Calculated properties

Cs2AgBiI6 (Fm-3m) by r2SCAN+rVV10 -> formation energy -1.00 eV per atom
NaLuCr2O8 (I-4, No. 82) by r²SCAN -> formation energy -2.33 eV per atom
La2IrSi (Amm2, No. 38) by r²SCAN -> formation energy -0.83 eV per atom
MoCl2 (P-1, No. 2) by r2SCAN+U+rVV10 -> formation energy -0.98 eV per atom [lab value: MoCl2 (Cmce): formation enthalpy = -288.6 kJ/mol (298 K)]
KNaAl2S4 (P21, No. 4) by r2SCAN+rVV10 -> formation energy -1.44 eV per atom
Fe6Pd6Pt (R-3) by GGA-PBE -> formation energy -0.04 eV per atom
YPtSn (P-62m, No. 189) by r²SCAN -> formation energy -0.99 eV per atom
Mn3CoSi (P213, No. 198) by GGA-PBE -> formation energy -0.24 eV per atom
NaSrAs (F-43m, No. 216) by r²SCAN -> formation energy -1.04 eV per atom
Mo2RuSb7 (I4/mmm, No. 139) by r²SCAN -> formation energy -0.10 eV per atom
VReAs2 (P21/m) by r²SCAN -> formation energy -0.25 eV per atom
LiLuMgAu (F-43m) by r²SCAN -> formation energy -0.50 eV per atom
La3Tb2Mg3 (Pn-3m, No. 224) by GGA-PBE -> formation energy 0.00 eV per atom
SrSi (P21/c, No. 14) by r²SCAN -> formation energy -0.47 eV per atom [lab value: SrSi (Cmcm): formation enthalpy = -103.4 kJ/mol (powder, 298 K, Knudsen effusion mass spectrometry and weight loss)]
TiVSb (P4/nmm) by r²SCAN -> formation energy -0.40 eV per atom
BaPbBr4 (P4/mmm, No. 123) by r2SCAN+rVV10 -> formation energy -1.76 eV per atom